{"compound": "Li2HfN2(10-11) surface", "space_group": "No. 164", "system": "thickness t = 5.0 Å", "method": "PBE0@PBE", "calculated smallest direct gap [eV]": 2.996}
{"compound": "Ga3AlInAsSb4", "space_group": "No. 8", "method": "PET-OMat-S (machine-learned potential)", "volume [Å³/atom]": 29.8}
{"compound": "Li3AlGa2S6", "space_group": "No. 5", "method": "PBE+D3(BJ)", "mean distance from Al to its 4 nearest neighbours [Å]": 2.308, "mean distance from Ga to its 4 nearest neighbours [Å]": 2.350}
{"compound": "AuCu4", "space_group": "R-3m", "system": "(10-11) surface, 4.6 Å film", "observed": "Cu0.8Au0.2 (alloy): mean surface energy = 1.16 J/m² (1123 K)", "method": "LDA", "surface energy [J/m2]": 1.64}
{"compound": "AgGaSbCl(11-20) surface", "space_group": "No. 160", "system": "thickness t = 8.7 Å", "method": "rSCAN", "ionization potential [eV]": 5.47}
{"compound": "RhCuAl4", "space_group": "I422", "system": "Cd substituting for Al, 1 in 16", "method": "MS2", "remark": "doubtful: it includes the strain energy of another functional's geometry", "substitution energy [eV]": 0.88}
{"compound": "PbTi4P6O24", "space_group": "R-3", "system": "neutral Ti vacancy (site 2 of 2), 35-atom cell", "method": "PBEsol", "net spin moment of the cell [μB]": 3.999, "largest spin moment on one atom [μB]": 0.476}
{"compound": "FePdAs2Se2(100) surface", "space_group": "No. 4", "system": "thickness t = 17.5 Å", "method": "PBE", "remark": "doubtful", "work function [eV]": 4.75}
{"compound": "In3PAs2(010) surface", "space_group": "No. 44", "system": "thickness t = 19.0 Å", "observed": "bulk In3PAs2 (alloy, F-43m): band gap = 0.7 eV (0 K, transmission edge and photoluminescence)", "method": "HSE06", "calculated band gap [eV]": 1.40}
{"compound": "stannite Cu2HgGeS4", "space_group": "I-42m", "system": "neutral S vacancy, under +1.5% of biaxial strain in the (001) plane, 32-atom cell, from the pure elements", "method": "PBEsol", "formation energy [eV]": 1.75}
{"compound": "CsCl-type LaHg", "space_group": "Pm-3m", "system": "Na substituting for La, 1 in 16", "method": "PET-OMAD-S (machine-learned potential)", "substitution energy [eV]": 0.55}
{"compound": "zinc-blende GaBi(110) surface", "system": "thickness t = 8.9 Å", "method": "PBEsol", "electron affinity [eV]": 3.99}
{"compound": "Ti3WAl8", "space_group": "No. 38", "system": "neutral W_Ti center (site 1 of 3), relative to the pure elements, supercell of 36 atoms", "method": "PET-MAD-S 1.6 (machine-learned potential)", "formation energy [eV]": 1.32}
{"compound": "L12 Ni3Fe", "space_group": "Pm-3m", "system": "(111) surface, 8.2 Å film", "method": "PBEsol", "magnetic moment [μB/atom]": 1.22}
{"compound": "ScGaAlInO6", "space_group": "R3", "method": "LDA", "elastic constant C33 [GPa]": 260.4, "elastic constant C44 [GPa]": 86.09, "highest zone-centre vibration of the computed cell [cm⁻¹]": 677.0, "energy of mixing from ScGaAl2O6 and ScGaIn2O6 in the R3 structure [meV/atom]": 9.542, "Poisson's ratio (Hill average)": 0.301, "longitudinal speed of sound in a polycrystal [km/s]": 7.426}
{"compound": "FeCu4Al5(101) surface", "space_group": "No. 123", "system": "thickness t = 8.6 Å", "method": "PBEsol", "remark": "doubtful", "surface energy [J/m2]": 1.85}
{"compound": "MoReNi4(100) surface", "space_group": "No. 12", "system": "thickness t = 15.3 Å", "method": "PBE", "calculated band gap [eV]": 0.00}
{"compound": "In2Ga2PAs3(010) surface", "space_group": "No. 8", "system": "thickness t = 6.2 Å", "method": "PET-MAD-S 1.6 (machine-learned potential)", "surface energy [J/m2]": 0.64}
{"compound": "NbWCN", "space_group": "No. 25", "system": "neutral V_N center, 32 atoms per supercell", "method": "PBE", "density of states within about 0.4 eV of the Fermi level [states/eV per atom]": 0.261}
{"compound": "LiCd(001) surface", "space_group": "No. 227", "system": "thickness t = 11.3 Å", "method": "LDA", "mean distance to the nearest neighbour [Å]": 2.778, "distance between the film's outermost nuclei [Å]": 10.01, "shortest distance between two atoms [Å]": 2.753}
{"compound": "hcp Y(10-10) surface", "space_group": "No. 194", "system": "thickness t = 15.6 Å", "method": "CHGNet 0.3.0 (machine-learned potential)", "surface energy [J/m2]": 0.65}
{"compound": "Si2CGe", "space_group": "Cm", "system": "(010) surface, 5.1 Å film", "method": "PET-OMat-S (machine-learned potential)", "surface energy [J/m2]": 1.14}
{"compound": "TiVC2", "space_group": "P4/mmm", "system": "(110) surface, 16.8 Å film", "method": "PBEsol", "surface energy [J/m2]": 1.55}
{"compound": "Pd", "space_group": "Fm-3m", "system": "(111) surface, 8.9 Å film", "method": "PBEsol", "mean distance to the nearest neighbour [Å]": 2.737, "distance between the film's outermost nuclei [Å]": 6.723, "shortest distance between two atoms [Å]": 2.733}